crystal; space group; system; theory; remark; result; lab value
LiGaSe2; I-42d; -; r2SCAN meta-GGA; -; "lattice thermal conductivity along the a axis at 300 K from the Boltzmann transport equation with r2SCAN 9.23 W/(m·K); component of the lattice thermal conductivity tensor along b at 300 K (DFT-r2SCAN, BTE) 9.23 W/(m·K); κL along c at 300 K (r2SCAN-BTE) 13.46 W/(m·K); mean free path above which phonons carry half of the heat at 300 K (Boltzmann transport, r²SCAN) 143.1 nm; average lattice thermal conductivity κL at 300 K without isotope scattering (Boltzmann transport equation, r2SCAN) 11.06 W/(m·K); four-phonon scattering rate of heat-carrying phonons normalized to their total rate at 300 K (Boltzmann equation, r2SCAN functional) 13.2 %"; -
Zn5In2S8; No. 119; -; AMSET without the carriers' screening of phonons (r²SCAN's bands fitted to HSE06's, with spin-orbit coupling); -; "AMSET-calculated hole mobility μh at 900 K 2 cm2/V·s; AMSET-calculated p-type power factor maximized over carrier concentration at 900 K 6.9 μW/(cm K²); AMSET thermopower at 900 K for 10¹⁹ cm⁻³ hole doping 555 uV/K; ZT_max (p-type, T = 900 K, κph assumed) 0.50; AMSET hole mobility along the second-best axis at 900 K 2 cm2/V·s; intrinsic hole–polar-phonon scattering rate at 900 K 531.8 per ps"; -
La3N2S; No. 164; -; r2SCAN meta-GGA; -; volume per atom 20.7 Å^3/atom; -
BaErAgS3; No. 12; -; HSE06 hybrid DFT; -; volume per atom 24.4 Å^3/atom; volume = 24.02 Å³/atom (diffraction)
Ga4SbAs3; No. 215; -; r²SCAN+rVV10; -; "lattice thermal conductivity along the a axis at 300 K from the Boltzmann transport equation with r2SCAN 28.70 W/(m·K); component of the lattice thermal conductivity tensor along b at 300 K (DFT-r2SCAN, BTE) 28.70 W/(m·K); κL along c at 300 K (r2SCAN-BTE) 28.70 W/(m·K); mean free path above which phonons carry half of the heat at 300 K (Boltzmann transport, r²SCAN) 240.0 nm; average lattice thermal conductivity κL at 300 K without isotope scattering (Boltzmann transport equation, r2SCAN) 29.24 W/(m·K); four-phonon scattering rate of heat-carrying phonons normalized to their total rate at 300 K (Boltzmann equation, r2SCAN functional) 11.1 %"; -
Cu2InAlS4; No. 82; -; r2SCAN meta-GGA; -; optical dielectric constant calculated with r2SCAN 6.92; -
AgCd2AlSe4; No. 121; -; HSE06 hybrid DFT; -; "calculated direct gap Eg^dir 1.81 eV; calculated SOC-corrected band gap 1.74 eV; mass density 5.22 g/cc; energy above the convex hull of competing phases -1 meV/atom"; -
CsRuSe2; No. 15; -; r2SCAN meta-GGA; -; net spin moment 0.00 μB/atom; -
NaCrW2O8; No. 13; -; r²SCAN+U with the gap of HSE06, with independent particles; -; "imaginary part of the film's refractive index at 248 nm 0.40; n_film(248 nm) 2.86"; -
Ca4MnTe5; No. 82; -; HSE06 hybrid DFT; -; calculated Eg 3.29 eV; -
Cr3Te2S2; No. 12; -; r2SCAN meta-GGA; -; enthalpy of formation -0.73 eV/atom; -
SrPb3S4; No. 166; -; DD-RSH-CAM with spin-orbit coupling; -; calculated Eg 1.07 eV; -
MgCdSn2As4; No. 82; -; r2SCAN meta-GGA; -; "mass density 5.00 g/cc; energy above the convex hull of competing phases 0 meV/atom; energy of cohesion 2.91 eV/atom"; -
Li3SbO4; P2/c; -; r2SCAN meta-GGA; -; "G-modulus 64 GPa; modulus of elasticity in tension 158 GPa"; -
BaCu3O4; No. 65; -; r²SCAN+U; -; "G-modulus 41 GPa; modulus of elasticity in tension 107 GPa"; -
BeO; P42/mnm; -; Boltzmann equation in r²SCAN; -; "wave-like tunneling fraction of the lattice thermal conductivity at 300 K from the Boltzmann transport equation with r2SCAN 0.16 %; κph anisotropy (most conductive over least conductive direction) at T = 300 K in r2SCAN 1.84; smallest principal value of the lattice thermal conductivity tensor at 300 K calculated with the r²SCAN functional 160.8 W/(m·K); mean fractional phonon linewidth ⟨Γ/ω⟩ at T = 300 K from r²SCAN 0.3 %; Tr(κL)/3 at 300 K from DFT (r2SCAN) and the Boltzmann transport equation 206.08 W/(m·K)"; BeO (P63mc): thermal conductivity = 2.1 W/(cm K) (ceramic, 98% BeO)
AgCd2AlS4; I-42m; -; HSE06 hybrid DFT; -; "calculated direct gap Eg^dir 2.49 eV; mass density 4.32 g/cc; energy above the convex hull of competing phases 0 meV/atom"; -
ZnAlPSe; No. 160; -; HSE06 with spin-orbit coupling where it matters, at 300 K; -; HSE06 hole DOS mass 0.78 m₀; -
rock salt indium phosphide; No. 225; -; linear response in r²SCAN; -; λ 1.12; -
Ti2SnC MAX phase; P63/mmc; -; the Boltzmann equation for a metal (on r²SCAN's electron-phonon coupling, with PBEsol's spin-orbit correction); -; "electron mean free path λ at 300 K (r2SCAN, with any SOC correction) 9.9 nm; ρph(300 K) 14.30 micro-ohm cm; r2SCAN square-wire resistivity ρ (w = 8 nm, T = 300 K, any SOC correction included) 20.7 micro-ohm cm; Drude relaxation time at 300 K (r2SCAN, with any spin-orbit correction) 16.3 fs; ρ_max/ρ_min over directions (r2SCAN, SOC-corrected where applicable) 2.66; r2SCAN electron-phonon resistivity at 300 K in the lowest-resistivity direction, including any SOC correction 11.32 micro-ohm cm"; -
Sc2ZrO5; No. 62; -; Boltzmann equation in r²SCAN; -; "wave-like tunneling fraction of the lattice thermal conductivity at 300 K from the Boltzmann transport equation with r2SCAN 41.25 %; r2SCAN Boltzmann-transport lattice thermal conductivity anisotropy (highest/lowest direction) at 300 K 1.54; minimum principal component of κph(300 K) from the BTE at the r²SCAN level 1.80 W/(m·K); mean relative phonon linewidth at 300 K (BTE, r2SCAN) 6.63 %; mean phonon thermal conductivity at 300 K calculated with the r2SCAN functional 2.3 W/(m·K)"; -
α-bismuth tantalate; -; -; HSE06+D3; -; volume per atom 13.5 Å^3/atom; volume = 13.72 Å³/atom (diffraction)
ScHf6N; No. 15; (20-1) face; r2SCAN meta-GGA; -; surface formation energy 2.00 J m⁻²; -
Zn2Ge2AsP3; C2; -; Boltzmann equation in r²SCAN; -; "wave-like tunneling fraction of the lattice thermal conductivity at 300 K from the Boltzmann transport equation with r2SCAN 0.32 %; r2SCAN Boltzmann-transport lattice thermal conductivity anisotropy (highest/lowest direction) at 300 K 1.14; minimum principal component of κph(300 K) from the BTE at the r²SCAN level 26.57 W/(m·K); mean relative phonon linewidth at 300 K (BTE, r2SCAN) 0.71 %; Tr(κL)/3 at 300 K from DFT (r2SCAN) and the Boltzmann transport equation 27.97 W/(m·K)"; -
PbSnTeSe; No. 160; -; HSE06+D3; without LO-TO splitting; maximum zone-center phonon frequency (no LO-TO splitting) 133 1/cm; -
GaAlSb2; No. 122; -; G₀W₀@r²SCAN (with r²SCAN's spin-orbit coupling added); -; "calculated min. direct gap (G0W0, incl. SOC) 1.46 eV; smallest vertical gap minus band gap by single-shot GW including spin-orbit effects 0.11 eV"; -
ScAl3N4; No. 8; -; GW (G₀W₀@r²SCAN); -; calculated Eg 5.43 eV; -
ErMoO4Br; No. 2; -; r2SCAN meta-GGA; -; largest principal value of the r2SCAN BTE lattice thermal conductivity tensor at 300 K 1.62 W/(m·K); -
AgZn2AlTe4; No. 121; -; r²SCAN+rVV10; -; largest principal value of the r2SCAN BTE lattice thermal conductivity tensor at 300 K 4.65 W/(m·K); -
CuGa3P2Se2; No. 115; -; r²SCAN, without spin-orbit coupling, over all directions; -; electron effective mass m* 0.14 m₀; -
Ta2SbO6F; No. 74; -; r2SCAN meta-GGA; -; enthalpy of formation -2.60 eV/atom; -
KCuMnSe3; No. 11; -; r2SCAN meta-GGA; the magnetic order is undecided; "maximum local moment m_max 3.57 Bohr magnetons; spontaneous magnetization 0.26 T; Fermi-level spin polarization magnitude 73 %; energy advantage of parallel spin alignment over the best alternative arrangement 4 meV per magnetic atom"; -